formula	symmetry	experiment	theory	remark	E_form [eV per atom]
lanthanum hexaboride	Pm-3m, cubic	formation enthalpy -400 kJ/mol (cubic hexaboride)	GGA-PBEsol	-	-0.56
FeB-type titanium monosilicide	Pnma, orthorhombic	formation enthalpy -39.2 kcal/mol (orthorhombic)	revPBE+D3	-	-0.93
L12 LaPd₃	-	-	PET-MAD (a learned potential that was trained on r²SCAN), at its own relaxed structure and not DFT's	-	-0.85
GdScS₃	Pnma, orthorhombic	-	HSE06+D3	-	-2.33
monoclinic tungsten trioxide	P2₁/c, monoclinic	formation enthalpy -842.7 kJ/mol (monoclinic, 298 K)	GGA-PBEsol	-	-2.20
platinum(II) sulfide	P4₂/mmc, tetragonal	formation enthalpy -81.6 kJ/mol (cooperite)	GGA-PBEsol	-	-0.46
Heusler Ni₂TiGa	-	formation enthalpy -170 kJ/mol (give or take 0.023, by high-temperature direct reaction calorimetry)	HSEsol	-	-0.61
CaMg₂Bi₂	P-3m1, trigonal	-	optB88-vdW	-	-0.64
zinc selenide	-	formation enthalpy -163 kJ/mol	PBE+D3	-	-0.66
bismuth zinc oxyborate	Pba2, orthorhombic	-	r²SCAN+rVV10	-	-1.99
ferroelectric tin thiohypodiphosphate	-	-	HSE06, corrected for spin-orbit coupling	it relaxed far from the starting structure	-0.38
KBiSe₂	R-3m, rhombohedral	-	GGA-PBE	-	-0.80
rock-salt lanthanum nitride	Fm-3m, cubic	formation enthalpy -72 kcal/mol (NaCl type)	r²SCAN	-	-1.53
cerium dialuminide	Fd-3m, cubic	formation enthalpy -175.73 kJ/mol (298 K)	GGA-PBEsol	-	-0.42
CsAg₅Te₃	P4₂/mnm, tetragonal	-	LAK	-	-0.40
Li₂MoO₃(TeO₃)	P2₁/c, monoclinic	-	revPBE+D3	-	-1.75
rock-salt magnesium sulfide	-	formation enthalpy -346 kJ/mol (298.15 K)	PET-MAD (a learned potential that was trained on r²SCAN), at its own relaxed structure and not DFT's	-	-1.68
AgPd(IO₃)₃	P-1, triclinic	-	HSEsol	-	-0.27
CeMoO₄Cl	Pc, monoclinic	-	PBE+D3	-	-2.49
NaInSe₂	R-3m, rhombohedral	-	r²SCAN+rVV10	-	-1.01
LaVO4	P21/c	-	PBE+D3	-	-3.04
cubic scandium fluoride	-	formation enthalpy -389.4 kcal/mol (298 K)	vdW-DF2	-	-4.26
lanthanum copper oxysulfide	P4/nmm, tetragonal	-	optB88-vdW	-	-2.23
Tl₄CdI₆	P4/mnc, tetragonal	-	r²SCAN, corrected for spin-orbit coupling	-	-0.69
full-Heusler Co₂VGa	-	formation enthalpy -113 kJ/mol, or -0.294 eV per atom (at 298 K, by direct synthesis calorimetry)	r²SCAN+rVV10	-	-0.33
CaZn₂P₂	P-3m1, trigonal	-	r²SCAN	-	-0.85
C15 HfCo₂	-	formation enthalpy -118 kJ/mol, or -0.408 eV per atom (by direct synthesis calorimetry)	PET-OMATPES (a learned potential that was trained on r²SCAN), at its own relaxed structure and not DFT's	-	-0.29
tetragonal dimanganese antimonide	-	formation enthalpy -7.8 kcal/mol, or -0.113 eV/atom (298 K)	vdW-DF3-opt2	-	0.06
filled skutterudite CeRu₄Sb₁₂	-	-	r²SCAN	-	-0.40
Er2CdS4	Fd-3m	-	BEEF-vdW	-	-1.72
tetradymite-type Sb₂Te₂Se	-	-	AM05	-	-0.18
γ-cesium lead iodide	Pnma, orthorhombic	formation enthalpy -538.9 kJ/mol, or -1.117 eV/atom (solution calorimetry in DMSO)	PBE0	-	-1.16